Calculated properties

| crystal | symmetry | functional | result | observed |
|---|---|---|---|---|
| Ca3RhBi3 | C2/m | r2SCAN+rVV10 | free-carrier plasma frequency 2.41 eV; Fermi velocity vF (rms) 3.45 ×10⁵ m/s; λ × ρ0 32.2 ×10⁻¹⁶ Ω m²; minimum plasma frequency 1.56 eV; Drude plasma energy (maximum over directions) 3.02 eV; ρλ along the most favorable axis 22.3 ×10⁻¹⁶ Ω m² | - |
| K6PbO5 | I4mm | DFT-r2SCAN | electric field gradient Vzz at Pb 1.80 ×10²¹ V/m²; EFG asymmetry parameter η at the Pb site 0.00 | - |
| CeNbO4 (cerium orthoniobate) | C2/c | DFT-HSE06 | calculated min. direct gap 2.97 eV | band gap = 3.25 eV (monoclinic fergusonite, powder, 300 K, diffuse reflectance) |
| K2NaIrH6 | Fm-3m | DFT-r2SCAN | mean net atomic charge of K from Bader analysis 0.79 e; mean net atomic charge of Na from Bader analysis 0.85 e; mean net atomic charge of Ir from Bader analysis 0.16 e; mean net atomic charge of H from Bader analysis -0.43 e | - |
| Ni4PtCu4 | I4/mmm | DFT-r2SCAN | electric field gradient Vzz at Ni 1.56 ×10²¹ V/m²; EFG asymmetry parameter η at the Ni site 0.90; magnitude of the Ni quadrupole coupling constant 6.12 MHz; max. NQR freq. (Ni) 3.45 MHz; electric field gradient Vzz at Cu 0.61 ×10²¹ V/m²; EFG asymmetry parameter η at the Cu site 0.72 | - |
| Ba3P2 | I-42d | r2SCAN+rVV10 | mean Bader basin volume V_Bader of Ba 30.7 Å3; mean Bader basin volume V_Bader of P 41.3 Å3 | - |
| WAlSi | I4mm | DFT-r2SCAN | resistivity × MFP, worst axis 23.0 ×10⁻¹⁶ Ω m² | - |
| BaLa2VN4 | Cmcm | DFT-r2SCAN | resistivity × MFP, worst axis 41.2 ×10⁻¹⁶ Ω m²; current spin polarization 15 % | - |